ordered Ge0.8125Si0.1875 [P3m1, trigonal] / DFT-HSE06 / calculated band gap: 0.75 eV
Mn3Ge [P63/mmc] / DFT-r2SCAN / magnetic moment: 1.82 μB/atom [measured: Mn3Ge (D0_22, I4/mmm): saturation moment per atom = 0.23 μB (298 K, composition Mn3.4Ge)]
bcc cobalt / LAK / volume: 11.7 Å³/atom [measured: Co (Fm-3m): volume = 11.17 Å³/atom (diffraction)]
ordered W0.5Mo0.5S2 [P-6m2, hexagonal], (0001) plane strained biaxially by +3% / GW (G₀W₀@PBE) / calculated band gap: 0.94 eV [measured: unstrained W0.5Mo0.5S2 (alloy, P63/mmc): band gap = 1.4 eV (photoluminescence at ambient conditions)]
c-hafnia / DFT (LDA) / hole mass (harmonic mean over directions): 0.706 m_e
Al3As2Sb [P3m1, trigonal], -0.75% uniaxial deformation along [1-100] / SevenNet-l3i5 (machine-learned potential) / energy relative to the unstrained cell: 0.325 meV/atom / uniaxial stress, positive in tension: -0.541 GPa
aluminum nitride [F-43m, cubic] / HSE06@PBE / calculated band gap: 4.62 eV [measured: band gap = 5.34 eV (zinc blende, indirect)]
Zn2SSe [P-4m2], +1.5% biaxial strain in the (001) plane, other dimensions held / DFT-PBE / lowest optical phonon at the zone centre (negative if imaginary): 83.96 cm⁻¹
ZrMoCN [P3m1] / MACE-MPA-0 (machine-learned potential) (remark: without LO-TO splitting) / highest zone-center phonon: 478 cm-1
ordered SnReS3.5Se0.5 [P3m1, trigonal] / PBE+D3(BJ) / lattice constant a: 3.432 Å / lattice constant c: 23.43 Å / density: 6.345 g/cm³ / mean distance to the nearest neighbour: 2.503 Å
SnNiPF [P4/mmm, tetragonal], 4 GPa / DFT-PBE / volume: 16.4 Å³/atom
Co3O4 [Fd-3m], +4.5% biaxial strain in the (001) plane, other dimensions held / CHGNet 0.3.0 (machine-learned potential) / energy relative to the unstrained cell: 15.29 meV/atom / mean in-plane stress, positive in tension: 0.746 GPa
Hf3TiS8, sheet, +2% biaxial strain in its plane / HSE06+D3(BJ) / calculated smallest direct gap: 1.639 eV
ordered GaAs0.75P0.25 [P-43m, cubic], constrained to the In4As3P lattice / DFT-PBE / mean distance to the nearest neighbour: 2.631 Å / mean distance from the Ga site to its 4 nearest neighbours: 2.654 Å
Cd2Si2Sb3I3 [Cm, monoclinic] / MACE-MPA-0 (machine-learned potential) (remark: doubtful: it includes the strain energy of another functional's geometry) / formation energy: -0.09 eV/atom
W2Ge3C5 [I-4m2, tetragonal] / DFT-r2SCAN / volume: 12.4 Å³/atom
TiGeO4 [Pnc2] / LAK (remark: doubtful: it includes the strain energy of another functional's geometry) / formation energy: -2.63 eV/atom
lanthanum scandate [C2/m, monoclinic] / MACE-MPA-0 (machine-learned potential) / shear modulus (Hill average): 47.28 GPa / Young's modulus (Hill average): 124.0 GPa / Poisson's ratio (Hill average): 0.311 / longitudinal speed of sound in a polycrystal: 6.100 km/s / transverse speed of sound in a polycrystal: 3.194 km/s / elastic Debye temperature: 416.8 K
Mn3Co3Si2 [P-4m2, tetragonal] / DFT-PBEsol / calculated band gap: 0.00 eV
Al4As3Sb [R3m], at 4 GPa / SevenNet-0 (machine-learned potential) / lowest optical phonon at the zone centre (negative if imaginary): 43.47 cm⁻¹
MnFeNi6 [Pmm2, orthorhombic] / DFT-PBEsol / volume: 10.7 Å³/atom
In2ZrN2S2 [P-6m2, hexagonal] / SevenNet-l3i5 (machine-learned potential) / volume: 18.1 Å³/atom
Cs2PdC2 [P-3m1, trigonal] / DFT (LDA) (remark: without LO-TO splitting) / highest zone-center phonon: 1862 cm-1 [measured: highest zone-centre phonon = 1841 cm⁻¹ (powder, Raman)]
CuAlSn2O6 [Pmm2, orthorhombic] / DFT-PBEsol (remark: doubtful) / density of states within about 0.2 eV of the Fermi level: 0.143 states/eV per atom / spin polarisation near the Fermi level: -52.36 %
KAu2Br3 [Cmcm, orthorhombic] / PBE+D3 / electron effective mass: 0.83 m_e
CaCu2O2 [I4_1/amd, tetragonal], -0.8% uniaxial deformation along [110] / DFT-PBE / calculated band gap: 1.48 eV
Ti2NbVSi8 [Pmm2, orthorhombic] / PET-OMat-S (machine-learned potential) / volume: 14.2 Å³/atom
Rb4HCl3 [P4/mmm] / PET-MAD-S 1.6 (machine-learned potential) / volume: 34.8 Å³/atom
Li2YBiS4 [C2/m, monoclinic] / DFT-PBEsol / electron effective mass: 0.38 m_e
LaReFe9Co2 [Imm2] / DFT-PBE / calculated gap between filled and empty bands at the mesh's k-points, which can be wider than the band gap (0 if under 0.1 eV): 0.00 eV
indium(III) antimonide-I / DFT-PBE / volume: 36.5 Å³/atom [measured: volume = 33.98 Å³/atom (diffraction)]
SrBiO2Cl [Cmcm, orthorhombic] / PET-MAD-S 1.6 (machine-learned potential) / volume: 20.0 Å³/atom